Simulation summary

When FeAsS (space group P21/c, monoclinic) (wavelength: 850, thickness: 2000, diameter: 20, bias: 3, gap: HSE06, bands: semilocal) is calculated with a photodiode's simulation (drift-diffusion, with HSE06's gap and AMSET on r²SCAN's bands), the quantum efficiency η at λ = 850 nm is 0.00 % and the bandwidth × quantum efficiency is 0.00 GHz.
When Zn4TeS3 (space group Pmn21, orthorhombic) is calculated with r²SCAN+rVV10, the theoretical density is 4.73 g cm⁻³, the energy relative to competing phases is 35 meV atom⁻¹ and the cohesion energy is 3.14 eV atom⁻¹.
We ran r²SCAN on Nb4Re2N (space group Fd-3m, cubic) and found that its magnetization M is 0.00 μ_B/atom.
When AgCr2Te4 (space group Fd-3m, cubic) is calculated with r²SCAN, the magnetization M is 0.81 μ_B/atom.
We ran r²SCAN+U+rVV10 on MoBr2Cl3 (space group P-1, triclinic) and found that its theoretical density is 3.76 g cm⁻³ and its energy relative to competing phases is 141 meV atom⁻¹.
When Pd6Ag3Te (space group P21/m, monoclinic) is calculated with Boltzmann equation in r²SCAN, the off-diagonal share of κ_lat at room temperature with the r2SCAN meta-GGA is 34.81 % and the average frequency-normalised phonon broadening at room temperature at the r2SCAN level is 3.8 %.
We ran r²SCAN+rVV10 on AlGeTe3 (space group P-31m) and found that its bulk modulus B is 29 GPa.
We ran r²SCAN on CaMg(AsO4)F (space group C2/c, monoclinic) and found that its ΔE_f is -2.73 eV atom⁻¹.
When rhombohedral Bi (space group R-3m, rhombohedral) is calculated with r²SCAN+rVV10, the shear modulus μ is 17 GPa and the tensile modulus is 44 GPa. In the lab, it shows a shear modulus of 12.4 GPa (rhombohedral) and a Young's modulus of 31.7 GPa (in tension).
When Hg3TeS2 (space group Fdd2) is calculated with HSE (remark: without spin-orbit coupling), the calculated E_g is 0.11 eV.
When BaS3 (space group P-421m, tetragonal) is calculated with HSE, the calculated direct band gap is 2.47 eV. Experimentally, BaS3 (P-421m) has an optical gap of 2.6 eV (give or take 0.1, at room temperature, from a Tauc plot of transmittance, on a polycrystalline film).
We ran r²SCAN+rVV10 on a (0001)-oriented surface of CaIn2 (space group P63/mmc, hexagonal) and found that its surface energy is 0.94 J/m².
We ran r²SCAN, from the optical spectrum on Mn12Ge5 (space group I4/m, tetragonal) (wavelength: 633, thickness: 10) and found that its intraband plasma energy ħω_p is 2.04 eV.
When Ho2Ni12Ge7 (space group P-6, hexagonal) is calculated with r²SCAN, the theoretical density is 9.10 g cm⁻³, the energy relative to competing phases is 9 meV atom⁻¹ and the DOS(E_F) is 0.44 per eV per atom.
We ran HSE on Ag2InGaTe2Se2 (space group C2, monoclinic) and found that its calculated E_g is 1.11 eV.
When Y3Pd5 (space group Cmcm) is calculated with r²SCAN, the ΔE_f is -0.93 eV atom⁻¹.